Benchmark for hexagonal diamond Si (P63/mmc)

### Highest zone-center phonon (calculated without LO-TO splitting)
| source | value | notes |
|---|---|---|
| LDA | 508.3 cm⁻¹ | calculated |
| MACE-MPA-0 (machine-learned potential) | 420.4 cm⁻¹ | calculated |
| spline MEAM (force field) | 505.1 cm⁻¹ | calculated |
| PBEsol | 503.4 cm⁻¹ | calculated |
| PBE | 498.3 cm⁻¹ | calculated |
| SCAN | 525.3 cm⁻¹ | calculated |
| r²SCAN | 513.8 cm⁻¹ | calculated |
| PET-OMat-S (machine-learned potential) | 506.4 cm⁻¹ | calculated |
| rev-vdW-DF2 | 500.6 cm⁻¹ | calculated |
| modified Tersoff (force field) | 613.7 cm⁻¹ | calculated |
| WC | 511 cm⁻¹ | calculated |
| PET-OMAD-S (machine-learned potential) | 499.7 cm⁻¹ | calculated |
| HSE06 | 522.9 cm⁻¹ | calculated |
| SevenNet-0 (machine-learned potential) | 412.6 cm⁻¹ | calculated |
| expt. | 516 cm⁻¹ | 4-layer polytype, powder, Raman at room temperature |

### Lattice constant c
| source | value | notes |
|---|---|---|
| PBEsol | 6.326 Å | calculated |
| HSE06 | 6.329 Å | calculated |
| LDA | 6.294 Å | calculated |
| PBE | 6.364 Å | calculated |
| r²SCAN | 6.336 Å | calculated |
| expt. | 6.28 Å | δ, hP4, metastable, decompressed from β-Si |

### Lattice constant a
| source | value | notes |
|---|---|---|
| PBEsol | 3.826 Å | calculated |
| PBE | 3.851 Å | calculated |
| HSE06 | 3.83 Å | calculated |
| r²SCAN | 3.829 Å | calculated |
| LDA | 3.805 Å | calculated |
| expt. | 3.8 Å | δ, hP4, metastable, decompressed from β-Si |